SrRu2GeAs in Cm by rSCAN (remark: doubtful: it includes the strain energy of another functional's geometry) → formation energy -0.66 eV per atom
RhGe in F-43m by AM05 → formation energy 0.08 eV per atom; vs experimental value: RhGe (Pnma): formation enthalpy = -113.8 kJ/mol (direct synthesis calorimetry)
NaHF2 in R-3m by r2SCAN meta-GGA → formation energy -2.41 eV per atom; vs experimental value: formation enthalpy = -920.5 kJ/mol (298.15 K, evaluated thermochemical table)
Ni7Ga in I4/mmm by HSE06 hybrid DFT (remark: doubtful) → formation energy -0.19 eV per atom
AgCu2AlTe4 in I-42m by DFT (PBEsol) → formation energy -0.12 eV per atom
GaAl3P3Sb in R3m by DFT (PBEsol) → formation energy -0.37 eV per atom
Mn4PdAl5 in P4/mmm by PET-OMat-S (machine-learned potential) → formation energy -0.41 eV per atom
Hf5C4O in R-3m by SOGGA → formation energy -1.36 eV per atom